Simulation summary

HSE06+D3 run on orthorhombic CsPbBr3 finished: lattice constant a = 8.362 Å, lattice constant b = 11.672 Å, lattice constant c = 7.901 Å; vs lab value: a = 5.874 Å (perovskite, on the paper's own axes)
PBE+D3 run on PdCrO2 delafossite finished: spin moment of Cr = 2.18 μB; vs lab value: ordered moment 2.2 μB (delafossite, single crystal, for Cr, 2 K, single-crystal neutron diffraction)
DFT (LDA) run on TiS3 [P21/m] (remark: without LO-TO splitting) finished: highest zone-center phonon = 532 cm⁻¹; vs lab value: highest zone-centre phonon 562 cm⁻¹ (298 K, Ag mode, Raman)
r2SCAN-L run on IrSe2 [Pnma] finished: formation energy = -0.37 eV per atom